At the DFT-PBE level, In substituting for Si (site 1 of 2) in BaSrSi4 (P-3m1) (1 in 16) shows a ΔE$_{sub}$ of 0.4 eV. According to DFT-PBEsol, HfSiC2 (P63mc) has an electron effective mass m* of 0.31 m_0. At the RPBE level, RhCuAl$_2$ (P4/mmm) shows a density of states within about 0.2 eV of the Fermi energy of 0.296 states/eV per atom and an average v$_F$ of 7.130 10⁵ m/s. At the r2SCAN+SOC level, Zr$_2$SSe$_2$Te (P3m1) shows a density of states within about 0.4 eV of the Fermi energy of 0.329 states/eV per atom. At the optB88-vdW level, a neutral S antisite on the W site (SW) in MoWSSe$_3$ (P3m1) (calculated in a cell of 24 atoms) (remark: doubtful: the moment doesn't fit the electron count, so bands are partly filled on this k-mesh) shows a total spin moment per cell of 0.619 μ_B and a maximum atom-resolved spin moment of 0.084 μ_B. At the DFT (LDA) level, Mg$_2$Ir$_5$NiB$_2$ (P4/mbm) (remark: doubtful: it includes the strain energy of another functional's geometry) shows a formation energy per atom of -0.4 eV per atom. At the LAK level, MgZn3Cl8 (P1) (remark: doubtful: it includes the strain energy of another functional's geometry) shows an alloy formation enthalpy from the Pna21 parent compounds ZnCl$_2$ and MgCl$_2$ of 0.620 meV per atom. According to MACE-MPA-0 (machine-learned potential), the (11-20) surface of Zn2SeTe (P3m1) (6.2 Å film) has a surface formation energy of 0.2 J/m^2. At the DFT-PBE level, ZrO2 (P42/nmc) (remark: doubtful: it includes the strain energy of another functional's geometry) shows a formation energy per atom of -3.4 eV per atom. When ZrO2 (phase not stated) is measured, the formation enthalpy is -1097.5 kJ/mol, or -3.7916 eV/atom (298 K). According to PW91, the (11-20) surface of InGaBi2 (R-3m) (8.5 Å film) (remark: doubtful: it includes the strain energy of another functional's geometry) has a surface formation energy of 0.3 J/m^2. According to DFT-PBE, the (11$\bar{2}$0) surface plane of ScInAl$_2$N$_4$ (P3m1) (8.3 Å thick film) (remark: doubtful: it includes the strain energy of another functional's geometry) has a surface formation energy of 1.5 J/m^2. At the DFT-r2SCAN level, ZrTi$_2$N$_3$ (P$\bar{3}$m1) shows a formation energy per atom of -1.9 eV per atom. At the SevenNet-l3i5 (machine-learned potential) level, the neutral O vacancy (VO) (site 2 of 3) in NaLiTaNbO$_6$ (C2) (supercell size: 30 atoms, reference: pure elements) shows an E$_{form}$ of 5.6 eV. At the DFT-PBEsol level, a (110) thin film of NiAl (~8 Å thick, outermost Al replaced by Ti) shows a density of states within about 0.2 eV of the Fermi energy of 0.606 states/eV per atom. At the SevenNet-0 (machine-learned potential) level, Mg$_3$ZnS$_2$O$_2$ (Cmmm) shows a G$_{Hill}$ of 58.41 GPa, a polycrystalline Young's modulus (Hill) of 146.4 GPa, a maximum zone-centre phonon frequency ω$_{max}$ of the modelled cell of 410.9 1/cm, a Hill-averaged Poisson ratio of 0.253, a longitudinal acoustic velocity (polycrystalline average) of 7.152 km/s and a transverse wave speed c$_T$ in a polycrystalline solid of 4.113 km/s. At the DFT-PBE level, Zr$_3$Si$_3$N$_8$ (C2) shows a mass per unit volume of 4.619 g/cm³, an average nearest-neighbour interatomic distance of 1.813 Å, an a of 9.385 Å, a cell length b of 7.400 Å, a lattice constant c of 6.703 Å and a conventional-cell β of 133.5 deg. At the PET-MAD-S 1.6 (machine-learned potential) level, the neutral N vacancy (VN) in Ta$_3$CN$_2$ (P$\bar{6}$m2) (supercell size: 24 atoms, reference: pure elements) shows an E$_{form}$ of 4.1 eV. According to DFT-r2SCAN, the (100) surface plane of B$_3$Al$_2$As$_5$ (C2) (4.1 Å thick film) has a surface formation energy of 1.2 J/m^2. At the DFT-PBEsol level, the (11$\bar{2}$0) surface plane of ilmenite CdSnO$_3$ (5.5 Å thick film) shows a theoretical band-gap energy of 1.4 eV. Experimentally, bulk CdSnO3 (ilmenite, R-3) has a band gap of 3.07 eV. According to PBE+D3(BJ), a neutral W antisite on the Nb site (WNb) in NbWS$_2$Se$_2$ (P$\bar{6}$m2) (calculated in a cell of 24 atoms) (remark: doubtful) has a density of states within about 0.4 eV of the Fermi energy of 0.317 states/eV per atom. According to DFT-r2SCAN, Ga$_2$BSbAs$_2$ (P3m1) has a theoretical band-gap energy of 1.0 eV. According to PET-OMat-S (machine-learned potential), In$_2$GaSb$_3$ (I$\bar{4}$m2) (remark: without LO-TO splitting) has a maximum zone-center phonon frequency (no LO-TO splitting) of 190 1/cm. According to DFT-r2SCAN, GaIn$_3$Sb$_2$As$_2$ (Pmm2) (remark: doubtful: it includes the strain energy of another functional's geometry) has an alloy formation enthalpy from the Pmm2 parent compounds GaIn$_3$As$_4$ and GaIn$_3$Sb$_4$ of 25.24 meV per atom. According to HSE06@PBE, a 2D form of W$_3$S$_5$Te (Cm) (2 layers thick) has a theoretical minimum direct energy gap of 1.719 eV. At the DFT (LDA) level, a 2D form of GaTaTe$_4$ (P2/m) (3 layers thick) shows a density of states within about 0.2 eV of the Fermi energy of 0.484 states/eV per atom. According to DFT (LDA), LiMg$_2$Sn (Cm) has an a of 10.89 Å, a cell length b of 3.334 Å, a lattice constant c of 5.143 Å, a mass per unit volume of 3.498 g/cm³, an average nearest-neighbour interatomic distance of 2.965 Å and a conventional-cell β of 117.6 deg. At the PET-OMat-S (machine-learned potential) level, the (11$\bar{2}$0) surface plane of Y$_2$Pt$_2$BiSb (R3m) (7.1 Å thick film) shows a surface formation energy of 1.0 J/m^2. At the DFT-PBE level, PtNiGe2 (Pmn21) shows a density of states within about 0.2 eV of the Fermi energy of 0.318 states/eV per atom. At the WC level, Hf$_5$ZrCN$_5$ (Cm) (remark: doubtful: it includes the strain energy of another functional's geometry) shows an alloy formation enthalpy from the C2/m parent compounds Hf$_6$CN$_5$ and Zr$_6$CN$_5$ of -4.791 meV per atom. According to DFT-PBEsol, MnSb (P6$_3$/mmc) has a cell volume per atom of 19 A^3/atom. When it is measured, the volume is 21.42 Å³/atom (diffraction). At the DFT-PBE level, the (11$\bar{2}$0) surface plane of BaAg$_2$S$_2$ (P$\bar{3}$m1) (8.8 Å thick film) shows a surface formation energy of 0.4 J/m^2. According to DFT-PBE, an Ag-for-Mg substitution (AgMg) in Li$_7$Mg (P$\bar{6}$m2) (1/6 substitution) (remark: doubtful: it includes the strain energy of another functional's geometry) has a ΔE$_{sub}$ of -0.4 eV.